DFT results

crystal	symmetry	system	method	remark	result	observed
Se2 Sn1	Pnma, orthorhombic	-	r2SCAN+rVV10	-	formation energy -0.42 eV per atom	Se2 Sn1 (P-3m1): formation enthalpy = -124.7 kJ/mol (298 K)
Na2Mg2Zr6In2N3	P-3m1	-	r2SCAN	-	computed band gap 0.00 eV	-
Ca2As2O7	P21	(100) surface	r2SCAN	-	surface energy 0.74 J/m²	-
Ag2 Hg1 S3 Sn1 Te1	Cm, monoclinic	-	r2SCAN+rVV10	-	volume 26.1 Å³ per atom	-
(10-1)-oriented monoclinic Ag<sub>2</sub>CO<sub>3</sub> surface	-	-	r2SCAN	-	ionization energy 4.93 eV	-
Bi2CuO4	P4/ncc	-	HSE06	-	largest atomic moment 0.71 μB; magnetisation 0.00 T; lead of parallel spins over the best other order -4 meV per magnetic atom	ordered moment = 0.85 μB (for Cu, by neutron diffraction)
(10-11)-oriented O6 Pb1 Si2 surface	P-31m, trigonal	-	HSE06, as a correction to r2SCAN+rVV10	about 0.8 eV less on a face of like energy	ionisation energy by HSE06 9.06 eV; electron affinity by HSE06 at the most stable face 6.32 eV	-
KPtSn	Pnma	-	r2SCAN	-	computed band gap 0.00 eV	-
S1 Se3 Sn1 Sr3	R3m, rhombohedral	-	DD-RSH-CAM with spin-orbit coupling	-	computed excess of the least direct gap over the band gap by DD-RSH-CAM 0.00 eV	-
NbRuGe	Pnma	neutral Ru vacancy, Ru-rich	r2SCAN	-	formation energy 1.18 eV	-
Ba2 N6 Ta2 Th1	I4/mmm, tetragonal	-	r2SCAN	-	formation energy -1.56 eV per atom	-
defect chalcopyrite CdGa<sub>2</sub>S<sub>4</sub>	I-4, tetragonal	Zn incorporated on the Ga sublattice (Zn<sub>Ga</sub>)	r2SCAN+rVV10, against HSE06's band edges	-	dopant acceptor level above the valence-band top 0.81 eV; defect's deepest level, from the nearer band edge 0.81 eV	-
HfTi3C4	R-3m	-	PBEsol	-	density 7.32 g/cm³; energy above competing phases 37 meV/atom; states at Fermi level 0.15 per eV per atom	-
As1 Pd1 Te2 Zr2	R-3m, rhombohedral	-	r2SCAN	-	volume 22.5 Å³ per atom	-
Ca13 Ge18 Li2 N32	C2, monoclinic	-	r2SCAN	-	volume 13.1 Å³ per atom	-
(11-20)-oriented gamma-MoC surface	P-6m2, hexagonal	-	r2SCAN	-	work function 4.22 eV	MoC (phase not stated): work function = 3.8 eV
Hf1 In1 Li1 S6 Zr1	C2/c, monoclinic	-	r2SCAN+rVV10	-	volume 21.5 Å³ per atom	-
HgBeO2	P21	-	r2SCAN+rVV10	-	density 8.17 g/cm³; energy above competing phases 92 meV/atom; cohesive energy 4.23 eV/atom	-
F11 Sr3 Ta1	Fmmm, orthorhombic	-	r2SCAN+rVV10	-	magnetic moment 0.00 μB per atom	-
KBa7Sc4Nb4O24	P-43m	-	PBEsol	-	magnetic moment 0.00 μB per atom	-
Ge3 Hf3 Ni2	Cmcm, orthorhombic	-	r2SCAN	-	bulk modulus 167 GPa	-
Ga4AlN5	Cmc21	-	r2SCAN+rVV10	-	density 5.62 g/cm³; energy above competing phases 2 meV/atom; cohesive energy 4.89 eV/atom	-
Zr3N4	Fd-3m	-	r2SCAN	-	volume 13.6 Å³ per atom	Zr3N4 (I-43d): volume = 10.94 Å³/atom (diffraction)
PbBO3	R-3	-	r2SCAN	-	density 6.88 g/cm³; energy above competing phases 7 meV/atom; cohesive energy 5.37 eV/atom	-